Task: estimate the LDA result for ZnAl₂ in P3̄m1, #164.
Answer: volume 15 Å³/atom

Q: What does PBEsol give for LaRu2Ge2 in I4/mmm (-2% biaxial strain in the (110) plane)?
A: The lattice constant a is 4.256 Å, the lattice constant c is 9.851 Å, the density is 9.056 g/cm³, the mean distance to the nearest neighbour is 2.583 Å, the shortest distance from La to its first shell of neighbours is 3.237 Å and the longest distance from La to its first shell of neighbours is 3.613 Å.
Experiment gives unstrained LaRu2Ge2 (I4/mmm) a = 4.314, c = 10.129 Å (polycrystal, X-ray diffraction).

Q: What does PBEsol give for CrMoB₈ in C2/m, #12?
A: The lattice constant a is 7.424 Å, the lattice constant b is 2.889 Å, the lattice constant c is 7.400 Å, the density is 4.959 g/cm³, the mean distance to the nearest neighbour is 1.825 Å and the β of the conventional cell is 98.49 °.

Q: What does MACE-MPA-0+D3(BJ) (machine-learned potential) give for ordered InP₀.₅As₀.₅ in P4̄m2, #115?
A: The formation energy is -0.2 eV/atom.

Task: estimate the PBEsol result for FeAu2Ni in P4/mmm (remark: not the ground state).
Answer: volume 14 Å³/atom

Task: estimate the PBE result for Ni₄Cd₃Ge₃ in P2/m, #10 (P = 20 GPa).
Answer: density of states within about 0.2 eV of the Fermi level 0.306 states/eV per atom

Task: estimate the PBEsol result for WGeSi in Cmmm, #65 (biaxial ε∥ = -2.4%, (001) plane).
Answer: density of states within about 0.2 eV of the Fermi level 0.148 states/eV per atom

Q: What does AM05 give for SiGe in Pmc21?
A: The calculated smallest direct gap is 0.604 eV.